hexagonal AlTa4C3 [P63/mmc] by vdW-DF-cx → elastic constant C33 430 GPa, elastic constant C44 149 GPa, elastic constant C66 166 GPa
beta-plumbic oxide [P42/mnm] by r²SCAN+D4 → a 4.969 angstrom, c 3.403 angstrom; vs measured: a = 4.96 Å (tP6)
B2 PdAl [Pm-3m] by revPBE+D3 → V/N 13.7 Å³ per atom
Pt [Fm-3m] by DFT (PBE) → magnetic moment 0.00 μB/atom
orthorhombic CdCs2Ge3S8 [P212121], geometry: r2SCAN-rVV10 by HLE17 → calculated E_g^dir 2.79 eV; vs measured: band gap = 3.38 eV (orthorhombic)
USi2 [I41/amd] by BEEF-vdW (remark: in its own antiferromagnetic order) → magnetic moment 0.00 μB/atom
tetragonal FeTe [P4/nmm] by PBE+D3 → formation energy -0.05 eV per atom
rhombohedral nickel subsulphide by hybrid DFT (HSE06) → V/N 13.1 Å³ per atom; vs measured: volume = 13.50 Å³/atom (diffraction)